First-principles data

* GaLa<sub>6</sub>Mg in P4/mmm, #123: PET-OMAD-S (machine-learned potential) bulk elastic modulus 35 GPa
* GeP<sub>2</sub>Yb in P3m1, #156, at 4 GPa: DFT (PBEsol) (remark: 4f levels left out) calculated bandgap energy 0.0 eV
* ordered GaTe<sub>0.25</sub>Se<sub>0.5</sub>S<sub>0.25</sub> in P3m1, #156: PBE+D3(BJ) electron effective mass m* 0.12 m_0
* AsLi<sub>2</sub>O<sub>6</sub>Ta in R3, #146, +2.4% biaxial strain in the (0001) plane, other dimensions held: DFT (PBE) strain energy per atom 11.05 meV atom⁻¹, average in-plane normal stress (+ tensile, − compressive) 7.084 GPa
* zinc blende CdS in F-43m, #216, +3% biaxial strain in the (111) plane: DFT (PBE) lattice constant a 6.008 angstrom, crystal density 4.433 g cm⁻³, mean nearest-neighbor separation 2.579 angstrom, minimum first-shell distance around S 2.579 angstrom, longest S–X distance (X = first-shell neighbor) 2.611 angstrom, strain along the (111) plane normal -2.432 %; vs experiment: unstrained CdS (cubic, F-43m): density = 4.82 g/cm³; unstrained CdS (zincblende, F-43m): a = 5.82 Å (synthetic)
* ordered ZnTe<sub>0.25</sub>Se<sub>0.25</sub>S<sub>0.5</sub> in Cm, #8: SevenNet-l3i5 (machine-learned potential) volume 23 A^3/atom
* AsGaS2Te in Imm2: PET-MAD-S 1.6 (machine-learned potential) (remark: doubtful: it relaxed to a cell whose proportions differ from the given one's by over 8%) volume 29 A^3/atom
* Ag<sub>2</sub>Br<sub>4</sub>Pd in P4/mmm, #123, on the lattice of K2PdBr4: DFT (PBEsol) (remark: doubtful) mean clamped-ion dielectric constant 4.802, polarization-averaged long-wavelength refractive index 2.191
* ordered In<sub>0.5</sub>Ga<sub>0.25</sub>Al<sub>0.25</sub>Sb in Pmm2, #25, -1% uniaxial strain along [010]: DFT (LDA) (remark: doubtful: the gap is so narrow that the bands may be crossed or inverted) calculated minimum direct energy gap 0.095 eV
* cubic PbTiO3 in Pm-3m: SevenNet-l3i5 (machine-learned potential) volume 13 A^3/atom; vs experiment: PbTiO3 (P4mm): volume = 12.62 Å³/atom (298 K, diffraction)
* B20 CoSi: DFT (PBE) volume 11 A^3/atom
* L12 Fe<sub>3</sub>Ni in Pm-3m, #221: DFT (PBEsol) Debye temperature from elastic constants 501.9 K